Calculated properties

Q: What does LDA give for Ag [R3̄m, no. 166] (uniaxially strained by +3% along [11̄00]) (remark: doubtful)?
A: The energy relative to the unstrained structure is 5.465 meV per atom.

Task: estimate the GLLB-SC result for Sn₃GeSi₂N₈ [Pm, no. 6] (biaxially strained by +1.6% in the (010) plane).
Answer: CBM effective mass 0.24 m_0

Q: What does PBEsol give for TaCu₃As₂I₂ [Cmm2, no. 35] (biaxially strained by -1.5% in the (010) plane)?
A: The calculated lowest direct band-gap energy E_dir is 0.662 eV.

Task: estimate the r2SCAN result for Ge₉Si [I4̄m2, no. 119] (biaxially strained by +1.2% in the (001) plane).
Answer: energy relative to the unstrained structure 2.573 meV per atom and average in-plane stress (tensile positive) 1.870 GPa

Q: What does r2SCAN give for TaMoRu3Co3 [P4mm]?
A: The D_calc is 12.13 g/cm3, the mean nearest-neighbor separation is 2.585 angstrom, the lattice parameter a is 3.735 angstrom, the c is 7.427 angstrom and the mean distance d_avg of the 12 nearest atoms from the Mo site is 2.641 angstrom.

Task: estimate the LDA result for AlNb₄C₃ MAX phase (remark: doubtful: it includes the strain energy of another functional's geometry).
Answer: formation energy -0.7 eV/atom

Q: What does LDA give for MoZrN₂ [Pmm2, no. 25] (remark: doubtful: it includes the strain energy of another functional's geometry)?
A: The formation energy is -1.6 eV/atom.

Q: What does GW (G0W0 from PBEsol) give for beta-BiI [C2/m, no. 12]?
A: The calculated bandgap is 1.3 eV.
As measured, BiI (C2/m) has a band gap of 0.12 eV (at 316 K, by angle-resolved photoemission, on a single crystal).

Task: estimate the PBEsol result for Cs2RbCl3 [I4/mmm].
Answer: formation energy -2.2 eV/atom

Task: estimate the PBEsol result for ZrSrO₃ [P4mm, no. 99].
Answer: cell volume per atom 14 Å³/atom
In experiments on ZrSrO3 (Pnma), the volume is 13.79 Å³/atom (diffraction).

Q: What does PET-OMat-S (machine-learned potential) give for YSc2N3 [Immm] (remark: without LO-TO splitting)?
A: The ω_max(Γ) is 532 cm^-1.

Q: What does r2SCAN give for Ba2YCu3O8 [P4/mmm] (+1.5% biaxial strain in the (100) plane)?
A: The c is 11.60 angstrom, the D_calc is 6.459 g/cm3, the mean nearest-neighbor separation is 2.106 angstrom, the smallest first-neighbour distance of copper is 1.917 angstrom, the d_max from Cu to its first coordination shell is 2.027 angstrom and the out-of-plane strain normal to (100) is -1.361 %.

Q: What does PBE+D3(BJ) give for Ga₄TeSe₂S [P3m1, no. 156] (remark: without LO-TO splitting)?
A: The ω_max(Γ) is 310 cm^-1.

Task: estimate the HSE06 result for HfSi5C6 [Pm].
Answer: calculated bandgap 2.0 eV

Q: What does LDA give for wurtzite InAs [P6₃mc, no. 186] (remark: without LO-TO splitting)?
A: The ω_max(Γ) is 224 cm^-1.
When InAs (P63mc) is measured, the highest zone-centre phonon is 217.2 cm⁻¹ (nanostructure, 78 K, Raman scattering).

Q: What does AM05 give for PbFI [P4/nmm]?
A: The mean clamped-ion dielectric constant is 5.838 and the mean long-wavelength refractive index is 2.416.

Q: What does PBEsol give for an ultrathin sheet of NbTaSe₂S₂I₄ (uniaxial strain of +3% in the sheet plane, transverse to the shortest primitive vector, no Poisson relaxation)?
A: The CBM effective mass is 1.05 m_0.

Task: estimate the PBEsol result for WTiN₂ [P3m1, no. 156] (remark: doubtful: it includes the strain energy of another functional's geometry).
Answer: formation energy -0.9 eV/atom

Task: estimate the PBE result for rock-salt LuSe (remark: without LO-TO splitting).
Answer: ω_max(Γ) 181 cm^-1

Q: What does PBEsol give for ZnMgO₂ [P3m1, no. 156] (remark: doubtful: it includes the strain energy of another functional's geometry)?
A: The total energy with respect to the Pmn21 structure is 0.030 meV per atom.

Q: What does PBE give for PbSb2O6 [R-3m]?
A: The CBM effective mass is 2.67 m_0.

Q: What does LDA give for Ge₂SSe [R3̄m, no. 166] (remark: doubtful: it includes the strain energy of another functional's geometry)?
A: The formation energy is -0.3 eV/atom.

Q: What does PET-OMat-S (machine-learned potential) give for WTiO4 [Cmmm] (-2.4% uniaxial strain along [001]) (remark: doubtful: it relaxed to a cell whose proportions differ from the given one's by over 8%)?
A: The cell volume per atom is 11 Å³/atom.

Q: What does CHGNet 0.3.0 (machine-learned potential) give for otavite (CdCO₃) (biaxially strained by +4.5% in the (0001) plane)?
A: The energy relative to the unstrained structure is 15.04 meV per atom and the average in-plane stress (tensile positive) is 4.644 GPa.